Computed values

Cs2HgClBr3 (Immm), (100) surface, 13.6 Å film; r2SCAN+SOC; VBM depth below vacuum: 5.48 eV
Cd2 Se5 Zn3 (R3m), (11-20) face, 8.2 Å film; HSE06; VBM depth below vacuum: 6.32 eV
Br1 F3 K2 Pd1 (Amm2), (010) face, 19.8 Å film; r²SCAN; VBM depth below vacuum: 5.08 eV
Al1 Ga2 P3 (Cc), (010) face, 17.3 Å film; TASK; VBM depth below vacuum: 5.74 eV
Pb3 S4 Sn1 (P2₁/m), (010) face, 4.1 Å film; HSEsol; VBM depth below vacuum: 5.27 eV
Hg1 Te2 Zn1 (Pna2₁), (100) face, 11.5 Å film; PBEsol; VBM depth below vacuum: 5.04 eV
Pb3 Se1 Sn3 Te5 (P2/m), (110) face, 7.7 Å film; HISS; VBM depth below vacuum: 5.17 eV
CdZn4S2Te3 (Cm), (010) surface, 4.2 Å film; HSE06; VBM depth below vacuum: 6.21 eV
In3Ga3SSe5 (Cm), sheet, 2 layers; rVV10; VBM depth below vacuum: 5.71 eV
S1 Sn1 (I4/m), (100) face, 5.5 Å film; r2SCAN+rVV10; VBM depth below vacuum: 5.07 eV [experiment: S1 Sn1 (Pnma): ionisation energy 4.71 eV (single crystal, (100) face, XPS valence band edge and secondary electron cutoff)]
Cl2 Mo1 O2 (Cc), 2D sheet, 2 layers; rVV10; VBM depth below vacuum: 8.05 eV
Li6UO6 (R-3m), (10-11) surface, 10.3 Å film; HISS+SOC; VBM depth below vacuum: 6.10 eV
Hf1 S4 Ti1 (P2₁), (100) face, 17.4 Å film; LDA; VBM depth below vacuum: 6.25 eV
Ca1 P2 Sr1 Zn1 (Cmc2₁), (100) face, 8.2 Å film; PBEsol; VBM depth below vacuum: 3.70 eV
Mg1 S3 Zn2 (Cmc2₁), (100) face, 5.8 Å film; HSE06; VBM depth below vacuum: 7.24 eV
Al1 B1 Cu2 S4 (I-4), (100) face, 5.1 Å film; LDA (remark: doubtful: the cells may differ in a second way, such as a distortion that only some of them made, so their differences needn't come from the stated change); VBM depth below vacuum: 5.55 eV
Ba1 Co1 Cu1 F6 (C2), (100) face, 8.4 Å film; r²SCAN; VBM depth below vacuum: 5.88 eV
Ag2 Bi1 Sb1 Se4 (Imma), (110) face, 14.3 Å film; r²SCAN; VBM depth below vacuum: 4.42 eV
Ca2ScBiO6 (P21/c), (010) surface, 5.8 Å film; PBEsol; VBM depth below vacuum: 5.79 eV
Au1 Ba2 Br1 O2 (R-3m), (11-20) face, 4.3 Å film; PBEsol; VBM depth below vacuum: 3.47 eV
Al2 O7 Si2, (010) thin film, about 12 Å thick (on the ordered crystal's own axes), with Ga for the outermost Al; PBEsol; VBM depth below vacuum: 7.43 eV
Au1 Ba2 P1 (Fm-3m), (110) face, 13.8 Å film; HSE06; VBM depth below vacuum: 3.13 eV
Ag2 Ge1 Mg1 Se4 (I-4), (100) face, 5.9 Å film; HISS; VBM depth below vacuum: 6.41 eV
NiAs-type BaO (P63/mmc), (10-10) surface, 6.5 Å film; PBEsol; VBM depth below vacuum: 2.03 eV [experiment: BaO (Fm-3m): ionisation energy 5 eV (photoemission threshold)]